DFT results

silver indium gallium telluride Ag2InGaTe4 in I-4 by HSE06+D3 => calculated E_gap 1.27 eV; vs experiment: AgGa0.5In0.5Te2 (alloy, I-42d): band gap = 1.12 eV (film, 295 K, optical absorption edge)
gallium oxide GaO in Imm2 by r2SCANh => calculated E_gap 2.82 eV
iridium tungsten oxide IrWO6 in P21/c by DFT-r2SCAN => calculated E_gap 0.00 eV
Pb3GeO8 in Immm by DFT-HSE06 => calculated E_gap 0.38 eV
Ca4TiSn3Si4O20 in P-1 by PBE0 => calculated E_gap 5.98 eV
mercury cadmium sulfide HgCdS2 in Pna21 by DFT-HSE06 => calculated E_gap 1.29 eV
Ca3ZnO4 in Cm by DFT-HSE06 => calculated E_gap 3.79 eV
alpha-SrSiO3 in C2/c by r2SCANh => calculated E_gap 6.21 eV
holmium tungsten oxide Ho6WO12 in R-3 by DFT-HSE06 (remark: 4f levels left out) => calculated E_gap 4.44 eV
CaTiF5 in C2/c by r2SCAN+U => calculated E_gap 2.07 eV
Li2SnTeO6 in Pnn2 by HSEsol => calculated E_gap 4.43 eV; vs experiment: band gap = 4.0 eV
chalcopyrite CuBSe2 in I-42d by DFT-HSE06 => calculated E_gap 2.36 eV
Zn2VN3 in Cmc21 by DFT-HSE06 => calculated E_gap 2.35 eV; vs experiment: Zn2VN3 (alloy, P63mc): band gap = 2.15 eV (film, optical transmittance edge)
BiZn2O2(AsO4) in Pnma by r2SCAN+rVV10 => calculated E_gap 3.01 eV
chalcopyrite CdGeAs2 by DFT-HSE06 => calculated E_gap 0.52 eV; vs experiment: band gap = 0.53 eV (0 K)
ScTi2N3 in I4/mmm by DFT-r2SCAN => calculated E_gap 0.00 eV